First-principles data

When a (110)-oriented LiGaS₂ surface (I4̄2d, tetragonal) (10.0 Å thick layer) is calculated with HSE06@PBE, the calculated energy band gap is 3.82 eV. Experimentally, bulk LiGaS2 (orthorhombic Pna21) has a band gap of 4.15 eV (single crystal, optical absorption). We ran DFT (LDA) on Mo₃S₄Se₂ (Cm, monoclinic) and found that its calculated energy band gap is 0.71 eV.